HSE06 hybrid DFT predicts that Cu4ZnGa3 in No. 166 (same cell size and shape as Co4ZnGa3) has a theoretical band gap of 0.00 eV.
HSE06 hybrid DFT gives In5GaN2As4 in No. 8 ((010) biaxial strain, ε∥ = -3%, ε⊥ = 0) a theoretical band gap of 0.00 eV.
r2SCAN+rVV10 predicts that LiRhSe2 in No. 164 (under 8 GPa) has a theoretical band gap of 0.45 eV.
GGA-PBEsol predicts that TiZnPb2 in No. 123 has a theoretical band gap of 0.00 eV.
HSE06 hybrid DFT predicts that BeAg2VSe4 in No. 82 (remark: doubtful) has a theoretical band gap of 0.69 eV.
HSE06 hybrid DFT predicts that AgAlSiTe2Se2 in No. 1 has a theoretical band gap of 2.39 eV.
PBEsol+DMFT gives Ti3InN in No. 221 a theoretical band gap of 0.00 eV.
MGGAC predicts that MgC2 in P42/mnm (+1.6% biaxial strain in the (001) plane, other dimensions held) has a theoretical band gap of 3.33 eV.
GGA-PBEsol gives Zr4Cu in No. 12 (same cell size and shape as Zr4Ag) a theoretical band gap of 0.00 eV.
r2SCAN meta-GGA gives CaMnAs2 in I4/mmm (at 1.5 GPa) a theoretical band gap of 0.00 eV.
HSE06 hybrid DFT gives AgGa in Pm-3m a theoretical band gap of 0.00 eV.
HSE06 hybrid DFT predicts that MgIrRhAl in No. 216 ((001) biaxial strain, ε∥ = +3%, ε⊥ = 0) has a theoretical band gap of 0.00 eV.
HSE06 hybrid DFT predicts that Pb2GeO4 in No. 139 has a theoretical band gap of 2.45 eV.
DFT-LDA gives TiNb2NiCu6 in P4mm a theoretical band gap of 0.00 eV.
OFR2 gives NbPt in No. 62 a theoretical band gap of 0.00 eV. In the lab, NbPt (phase not stated) shows a band gap of 0 eV (a metal, no gap).
evGW0@PBEsol gives Ga3Al3Sb2PAs3 in Cm (+3% uniaxial strain along [100]) a theoretical band gap of 1.32 eV.
rev-vdW-DF2 predicts that Ir2Se3 in No. 166 has a theoretical band gap of 0.00 eV.
BLYP predicts that In2Ga2SnO8 in No. 12 has a theoretical band gap of 1.53 eV.
HSE12s predicts that ZrV5 in No. 65 (remark: doubtful: it relaxed to a cell whose proportions differ from the given one's by over 8%) has a theoretical band gap of 0.00 eV.
r2SCAN meta-GGA gives MgZn5STe3Se2 in No. 6 a theoretical band gap of 1.56 eV.
GGA-PBEsol gives VNi3Se4 in No. 111 (under biaxial strain of +1% in the (001) plane) a theoretical band gap of 0.00 eV.
r2SCAN meta-GGA gives BaTiO3 in No. 156 a theoretical band gap of 2.38 eV. Measurements on BaTiO3 (tetragonal, P4mm) find a band gap of 3.3 eV.
PBEsol+DMFT gives Fe3PbTe2 in No. 194 (same cell size and shape as Fe3GeTe2) a theoretical band gap of 0.00 eV.
r2SCAN meta-GGA predicts that Pb3MgS4 in No. 123 (under biaxial strain of +1% in the (001) plane) has a theoretical band gap of 0.70 eV.
r2SCAN+rVV10 predicts that AuAgPdSn in Ama2 (on the lattice of AuCuPdSn) has a theoretical band gap of 0.00 eV.
r2SCAN+D3(BJ)-ATM+SOC gives YPd4Cu2Si in No. 166 a theoretical band gap of 0.00 eV.
DSH predicts that LuAuO2 in No. 166 has a theoretical band gap of 4.16 eV.
HSE06 hybrid DFT gives In5Sb3S3 in No. 25 a theoretical band gap of 0.35 eV.
GLLB-SC predicts that naphthalene (C10H8) (under 1 GPa) has a theoretical band gap of 4.30 eV. Experiment gives C10H8 (P21/c) at ambient pressure a band gap of 5.5 eV (upper end of the quoted range of measured gaps).
GGA-PBEsol gives Pb2KCuS2F2 in No. 115 a theoretical band gap of 1.35 eV.
HISS+SOC predicts that La2Cu2AlGa5 in Amm2 has a theoretical band gap of 0.00 eV.
r2SCAN meta-GGA gives Ba2IrAl in R3m a theoretical band gap of 0.00 eV.